First-principles data

With LDA, we obtain for γ-cuprous iodide (space group F-43m) an effective mass of electrons of 0.13 mₑ. As measured, CuI (F-43m) has an electron mass of 0.3 m_e (quoted handbook value).
With PBEsol, we obtain for SnCuAu2 (space group F-43m) (pressure: 1.5 GPa) a volume of 17.2 Å³/atom.
With PBEsol, we obtain for kesterite CZTSe (space group I-4) (+3% biaxial strain in (100), no Poisson relaxation) a strain energy Es of 16.29 meV atom⁻¹ and a mean biaxial stress (tension positive) of 3.708 GPa.
With PET-OMat-S (machine-learned potential), we obtain for CoRhRu2 (space group Pmm2) (+2% (001) biaxial strain) a volume of 13.5 Å³/atom.
Calculations on Ru2AlO4 (space group Fd-3m) (on the lattice of Fe2AlO4) with PBEsol yield a maximum spin magnetic moment on a single atom of 0.381 μ_B.
Calculations on CuCaOSe (space group Pmmm) with PBE yield a theoretical band gap of 0.00 eV.
With PBE, we obtain for GaFe6YGe5 (space group P6mm) a total magnetic moment per atom of 0.00 μ_B/atom.
With MACE-MPA-0 (machine-learned potential), we obtain for Ni3Fe3O8 (space group Imm2) a lowest Γ-point phonon frequency excluding acoustic modes (imaginary reported as negative) of 139.7 cm^-1.
With GFN1-xTB (tight binding), we obtain for MoSnTi2S8 (space group C2/m) ([010], [100] shear strain component = +1.8%) an electronic DOS in a window of about ±0.4 eV centered on the Fermi energy of 0.604 states/eV per atom, a strain energy Es of 0.527 meV atom⁻¹ and a shear stress component of 0.495 GPa.
With BLYP, we obtain for MnCaO2 (space group I41/amd) (remark: doubtful: it includes the strain energy of another functional's geometry) a heat of formation of -2.28 eV per atom.
With PBEsol, we obtain for PbSi9 (space group I-4m2) (remark: doubtful) an electronic DOS in a window of about ±0.2 eV centered on the Fermi energy of 0.083 states/eV per atom.
Calculations on GaIn3Se3S (space group P3m1) (+0.5% (0001) biaxial strain) with PBE+D3(BJ) yield an effective mass of electrons of 0.08 mₑ.
With HSE06@PBE, we obtain for wurtzite zinc(II) oxide (space group P63mc) ([11-20], [0001] shear strain component = +3%) a theoretical Eg^dir of 2.640 eV. Experimentally, unstrained ZnO (hexagonal, P63mc) has a band gap of 3.3 eV.
Calculations on 4H-germanium with GFN1-xTB (tight binding) yield a VRH shear modulus G of 30.66 GPa, a polycrystalline Young's modulus (Hill) of 80.23 GPa, a C11 of 113.0 GPa, a C12 of 54.12 GPa, a C13 of 42.58 GPa and a C33 of 122.8 GPa. Experimentally, Ge (Fd-3m) has a shear modulus of 52 GPa (300 K) and a Young's modulus of 133 GPa (single crystal, 298 K, whisker, along its axis).
Calculations on B1 cadmium telluride with PBEsol (remark: without LO-TO splitting) yield a highest phonon wavenumber at q = 0 (without LO–TO splitting) of 90 cm^-1. Experimentally, CdTe (F-43m) has a highest zone-centre phonon of 141 cm⁻¹ (Raman scattering).
Calculations on AgAlTe2 (space group I-42d) (+3% uniaxial strain along [100]) with LDA (remark: doubtful) yield an ε∞ (isotropic average) of 9.296 and a directionally averaged long-wavelength refractive index of 3.049.